Calculated properties

Be3ZnTe4 in P-43m
functional: WC
lowest zone-center optical phonon frequency (negative if imaginary): 75.01 1/cm

TaNb2Ag6In3 in Cmmm
functional: optB88-vdW
DOS within ~0.4 eV of EF: 0.594 states/eV per atom

Ba2MgCdZn2Se6 in C2/m, -1.6% biaxial strain in the (010) plane
functional: optB88-vdW
computed band gap: 1.74 eV

RhIn2 in P4/mmm
functional: r2SCAN
DOS within ~0.2 eV of EF: 0.460 states/eV per atom
mean Fermi velocity ⟨vF⟩: 7.481 10⁵ m/s
intraband plasma frequency ωp (isotropic average): 6.138 eV
unscreened plasma energy in the basal plane: 6.705 eV
c-axis unscreened plasma energy: 4.807 eV
mean ρ0 × λ over crystal directions: 11.27 10⁻¹⁶ Ω m²

Ba2SrMn2O8 in R-3m, +1.5% biaxial strain in the (0001) plane
functional: HSE12
computed band gap: 4.04 eV

MgPt5P in P4/mmm
functional: HSEsol
computed band gap: 0.00 eV

Cu2In2Te3S in C2
functional: LDA
maximum zone-centre vibrational frequency of the computational cell: 305.6 1/cm
energy of mixing ΔE_mix (reference states: CuInS2 and CuInTe2, both in space group I-42d): 18.45 meV per atom

SrAl4O7 in C2/c
functional: CAM-B3LYP
computed band gap: 8.85 eV
measured: SrAl4O7 (C2/c): optical gap 5.11 eV (powder, doped with 15% Dy3+, combustion synthesis, UV absorption)

Na3HgF6 in R3, at 4 GPa
functional: BLYP
remark: doubtful: the average over energy may be far from the value at the Fermi level itself, and can even change the other way
DOS within ~0.2 eV of EF: 1.020 states/eV per atom

BaNi3 in R-3m, +2% uniaxial strain along [0001], other dimensions held
functional: PBEsol
remark: without LO-TO splitting
maximum zone-center phonon frequency (no LO-TO splitting): 272 1/cm

Rb2LaYO4 in P2/m
functional: SevenNet-0 (machine-learned potential)
polycrystalline shear modulus in the Voigt-Reuss-Hill approximation: 34.34 GPa
E_VRH: 88.45 GPa
maximum zone-centre vibrational frequency of the computational cell: 455.4 1/cm
ν_VRH: 0.288
speed of sound (longitudinal, polycrystalline): 4.755 km/s
transverse acoustic velocity vT in polycrystalline form: 2.595 km/s

monoclinic GaTe in C2/m, +3% uniaxial strain along [010]
functional: r2SCAN+D3(BJ)
remark: without LO-TO splitting
maximum zone-center phonon frequency (no LO-TO splitting): 283 1/cm
measured: unstrained GaTe (C2/m): highest zone-centre phonon 284 cm⁻¹ (Raman scattering)

La4Se3SAt4 in Cm
functional: r2SCAN+D4
E_form: -2.15 eV/atom

ordered Ge1.5Si1.5C in Pmm2, at 6 GPa
functional: GFN1-xTB (tight binding)
atomic volume: 16.3 Å^3/atom

HfZr4Cu in P4/mmm
functional: LAK
DOS within ~0.2 eV of EF: 1.042 states/eV per atom

Ge2C3 in Imma
functional: PBEsol
atomic volume: 11.6 Å^3/atom

InSeO3F in P21/m
functional: PBEsol
atomic volume: 14.9 Å^3/atom

In7N3Sb4 in R3
functional: optB86b-vdW
DOS within ~0.4 eV of EF: 0.223 states/eV per atom

TlSbTeO6 in P312
functional: r2SCAN
remark: without LO-TO splitting
maximum zone-center phonon frequency (no LO-TO splitting): 676 1/cm

Cs3AgAuI in I4/mmm
functional: MS-PBEl
atomic volume: 49.9 Å^3/atom

CeFeGe3 in I4mm
functional: SCAN+rVV10
atomic volume: 17.4 Å^3/atom

MnGaGe in P4/nmm, -1.2% biaxial strain in the (100) plane
functional: rVV10
magnetization M: 0.62 μB per atom
measured: unstrained MnGaGe (P4/nmm): saturation moment per atom 0.5533 μB (4.2 K, saturation magnetization)

RhPt5 in C2/m
functional: optB88-vdW
E_form: 0.00 eV/atom

CsKSb2O4 in C2
functional: HSE06
atomic volume: 23.7 Å^3/atom